compound, space group, case, experiment, functional, remark, result
BaSrCa2Sb2O, I4mm, "(100) surface, 9.6 Å film", -, HSE06, -, theoretical band gap 0.67 eV
trirutile WV₂O₆, -, "(001) facet, 17.2 Å thick film", -, LDA+U, "doubtful: the cells may differ in a second way, such as a distortion that only some of them made, so their differences needn't come from the stated change", net magnetic moment 0.33 μB per atom
Pd₂CuIn, I4/mmm, -, -, r2SCAN, -, formation energy -0.45 eV per atom
scheelite-type LuVO4, I41/a, -, LuVO4 (I41/amd): band gap 3.87 eV (luminescence excitation spectra), HSE06, -, theoretical widest gap near the Fermi level 4.332 eV; theoretical gap between filled and empty levels 4.332 eV
Co₄BC, Fdd2, -, -, PBEsol, doubtful: the cell and its end members may not have kept one structure, energy of mixing from Co2C and Co2B in the Pnnm structure 29.19 meV/atom
Fr₂WOCl₅, I4mm, -, -, HSE06, doubtful: it includes the strain energy of another functional's geometry, formation energy -1.63 eV per atom
Ir₂Co₅, R3̄m, "(112̄0) facet, 6.5 Å thick film", -, PBEsol, -, mean distance to the nearest neighbour 2.381 Å; distance between the film's outermost nuclei 5.089 Å; shortest distance between two atoms 2.311 Å
La2BiTe, I41/amd, "(101) surface, 11.6 Å film", -, LDA, -, density of states within about 0.2 eV of the Fermi level 0.484 states/eV per atom
Ag2HgGeS2Te2, Fmm2, "Sb substituting for Te, 1 in 8", -, HLE17, -, density of states within about 0.4 eV of the Fermi level 0.132 states/eV per atom
VWCr₂, Fm3̄m, "(110) facet, 8.3 Å thick film", -, r2SCAN+rVV10, doubtful: it includes the strain energy of another functional's geometry, surface energy 3.69 J/m²
AgIn₈, I4/mmm, "(101) facet, 8.2 Å thick film", -, r2SCAN+SOC, "doubtful: the cells may differ in a second way, such as a distortion that only some of them made, so their differences needn't come from the stated change", work function 3.85 eV
Mg₃N₂, P6₃/mmc, "(101̄0) facet, 9.0 Å thick film", -, HSE06, -, ionization potential 3.89 eV
MgAgSn, F-43m, "neutral Sn-on-Ag antisite, 24-atom cell", -, BEEF-vdW, -, density of states within about 0.4 eV of the Fermi level 0.350 states/eV per atom
ordered AgCl₀.₅Br₀.₅, Fmm2, "(100) facet, 11.2 Å thick film", -, N12-SX, doubtful: it includes the strain energy of another functional's geometry, surface energy 0.06 J/m²
Co₂NiAl, R3m, "(112̄0) facet, 3.8 Å thick film", -, PBEsol, -, density of states within about 0.2 eV of the Fermi level 1.281 states/eV per atom; spin polarisation near the Fermi level -48.69 %; largest spin moment on one atom 1.894 μB
ZrTi₂N₃, I4/mmm, "v_Zr⁰ center, 30-atom simulation cell", -, r2SCAN, -, mean outward shift of the defect site's first shell of neighbours 0.082 Å; largest shift of a host atom 0.143 Å